We ran PBEsol on thortveitite-type In2Si2O7 (under uniaxial strain of +1.6% in the [001] direction, other dimensions fixed) (remark: doubtful) and found that its mh* (harmonic average over directions) is 2.017 m₀.
When orthorhombic Lu8AsPS4 (Amm2, #38) is calculated with MACE-MPA-0 (machine-learned potential) (remark: without LO-TO splitting), the highest Γ-point phonon frequency is 316 1/cm.
When WTiCrC3 (P-6m2) (P-6m2 order with 0% unlike pairs) is calculated with PBEsol, the heat of formation is -0.14 eV atom⁻¹.
We ran HSEsol on CoOF (P41212) (on the lattice of TiOF) and found that its maximum local spin moment is 3.110 Bohr magnetons.
When half-Heusler YNiBi ((001)-plane biaxial strain: +2%, cell clamped out of plane) is calculated with PBEsol, the lowest zone-center optical phonon frequency (negative if imaginary) is 137.8 1/cm.
When tetragonal Li3PSe4 (I-42m, #121) is calculated with HSE06, the calculated Eg^dir is 3.024 eV and the mh* (harmonic average over directions) is 1.024 m₀.
We ran PBEsol on rhombohedral SrMgPt4Sn2 (R-3m, #166) (uniaxially strained by +0.5% along [0001]) and found that its volume is 19.8 Å³ per atom.
When NpNi2Si2 (I4/mmm) is calculated with HISS, the average DOS within approximately ±0.4 eV of the Fermi level is 0.450 states/eV per atom and the maximum local spin moment is 3.021 Bohr magnetons.
We ran HSEsol on orthorhombic AlGa2N3 (Cmc21, #36) and found that its calculated Eg^dir is 3.998 eV. Measurements on AlGa2N3 (alloy, P63mc) find a band gap of 4.09 eV (film, photoluminescence peak).
We ran PET-OMat-S (machine-learned potential) on moncheite (PtTe2) ((0001) biaxial strain, ε = -2%) and found that its volume is 25.9 Å³ per atom. Experimentally, unstrained PtTe2 (P-3m1) has a volume of 24.43 Å³/atom (diffraction).
When monoclinic In5Ga3P8 (C2/m, #12) is calculated with r2SCAN (remark: doubtful), the average DOS within approximately ±0.4 eV of the Fermi level is 0.420 states/eV per atom.
When tetragonal Hf5Cd4Al (P4/mmm, #123) ((001) biaxial strain, ε = +0.5%) is calculated with r2SCAN, the cell parameter a is 3.046 Å, the c is 21.94 Å, the ρ_calc is 11.17 g/cm^3, the avg. NN distance rNN is 3.010 Å, the minimum distance from Al to its nearest neighbors is 2.924 Å and the maximum first-shell Al–neighbour separation r_max is 3.046 Å.
When triclinic HfTiMo2O10 (P-1, #2) (under uniaxial strain of +2.4% in the [001] direction, other dimensions fixed) is calculated with r2SCAN (remark: doubtful), the mh* (harmonic average over directions) is 6.797 m₀.
We ran r2SCAN on monoclinic ZrSi2GeO8 (Cm, #8) and found that its heat of formation is -2.63 eV atom⁻¹.
When cubic NaAg3HfTe4 (P-43m, #215) is calculated with AM05, the mh* (harmonic average over directions) is 0.487 m₀, the isotropic shear modulus μ (Hill approximation) is 7.58 GPa, the E_VRH is 20.95 GPa, the C11 is 44.26 GPa and the C12 is 22.37 GPa.
When chalcopyrite CuAlTe2 (uniaxially strained by -2.25% along [001]) is calculated with HSE06, the calculated Eg^dir is 2.205 eV and the mh* (harmonic average over directions) is 0.313 m₀. Experimentally, unstrained CuAlTe2 (I-42d) has a band gap of 2.06 eV (approximate).
When monoclinic HgSb2SeSCl2 (Cm, #8) ((100) biaxial strain, ε = +1%) is calculated with GW (G0W0@HSE06), the calculated VBM–CBM gap is 2.35 eV.
When trigonal WPtSe2Te2 (P-3m1, #164) is calculated with HSE06 (remark: doubtful: it includes the strain energy of another functional's geometry), the heat of formation is -0.17 eV atom⁻¹.
We ran r2SCAN on Y2Pt3PdSn2 (P3m1) (on the lattice of Y2Pt3PdGa2) and found that its C33 is 222.3 GPa, its C44 is 69.98 GPa, its isotropic Poisson ratio (VRH) is 0.346, its speed of sound (longitudinal, polycrystalline) is 4.764 km/s, its vt (polycrystal) is 2.311 km/s and its Debye temperature from elastic constants is 291.5 K.
We ran r2SCAN on tetragonal Mo5Ge3 (I4/mcm, #140) (+0.75% shear, axes [100] and [001]) and found that its avg. NN distance rNN is 2.555 Å, its minimum distance from Ge to its nearest neighbors is 2.479 Å and its maximum first-shell Ge–neighbour separation r_max is 2.826 Å.
When 8H-SiC (P63mc, #186) (+5.4% shear, axes [11-20] and [1-100]) is calculated with r2SCAN, the calculated VBM–CBM gap is 1.63 eV. In the lab, unstrained SiC (8H, P63mc) shows a band gap of 2.86 eV (indirect, exciton gap).
When monoclinic CaNi5Se6 (C2/m, #12) is calculated with r2SCAN, the average DOS within approximately ±0.4 eV of the Fermi level is 0.531 states/eV per atom.
We ran r2SCAN on PtBiS (P213) and found that its volume is 21.4 Å³ per atom.
When rhombohedral Hg4ZnSeTe4 (R3m, #160) is calculated with PBEsol, the volume is 32.1 Å³ per atom.